GeMgN2 (R-3m)
functional: SCAN
calculated VBM–CBM gap: 2.94 eV
observed: GeMgN2 (Pna21): band gap = 4.28 eV (film, optical transmittance)

AlIn2N3 (P3m1)
functional: PBE
calculated VBM–CBM gap: 0.27 eV